When Ba$_2$Ag$_2$HfSe$_5$ (C2/m, #12) is calculated with HSE06 hybrid DFT, the volume is 27.0 Å³/atom.
When Gd2AsO5 (P4/n) is calculated with r2SCAN meta-GGA, the volume is 12.8 Å³/atom.
We ran r2SCAN meta-GGA on Li7In2 (P-3m1) and found that its volume is 18.4 Å³/atom.
We ran r2SCAN meta-GGA on GdMgPd (P-62m) and found that its volume is 22.0 Å³/atom. Experiment gives it a volume of 21.88 Å³/atom (diffraction).
When Nb$_2$Pd$_3$Se$_8$ (Pbam, #55) is calculated with r2SCAN meta-GGA, the volume is 23.4 Å³/atom.
When rock-salt CaTe (Fm-3m) is calculated with r2SCAN meta-GGA, the volume is 32.5 Å³/atom. When it is measured, the volume is 31.93 Å³/atom (diffraction).
We ran r2SCAN meta-GGA on Ca2Rh3Al5 (Ibam) and found that its volume is 18.0 Å³/atom.
We ran HSE06 hybrid DFT on Sn$_3$WO$_6$ (R$\bar{3}$, #148) and found that its volume is 15.0 Å³/atom.
When K$_2$Ag$_2$Zn$_{15}$ (R$\bar{3}$m, #166) is calculated with r2SCAN meta-GGA, the volume is 17.0 Å³/atom.
When Tl2MoOF5 (I4mm) is calculated with HSE06+D3, the volume is 20.1 Å³/atom.
We ran r²SCAN+U+rVV10 on CuC$_3$H$_2$O$_4$·H$_2$O (Pmn2$_1$, #31) and found that its volume is 10.3 Å³/atom.
We ran r²SCAN+U on Ba$_{24}$Mn$_7$TaO$_{40}$ (I$\bar{4}$m2, #119) and found that its volume is 17.5 Å³/atom.
When mercury cadmium gold telluride (Hg7Cd24AuTe32) (#111) is calculated with r²SCAN+rVV10, the volume is 34.5 Å³/atom.
When Al2Si2O7 (C2/c) is calculated with r²SCAN+rVV10, the volume is 10.4 Å³/atom.
When Sc$_5$ZrN$_4$ (P$\bar{3}$m1, #164) is calculated with r2SCAN meta-GGA, the volume is 14.3 Å³/atom.
We ran r2SCAN meta-GGA on SrZn(CO$_3$)$_2$ (R$\bar{3}$, #148) and found that its volume is 11.6 Å³/atom.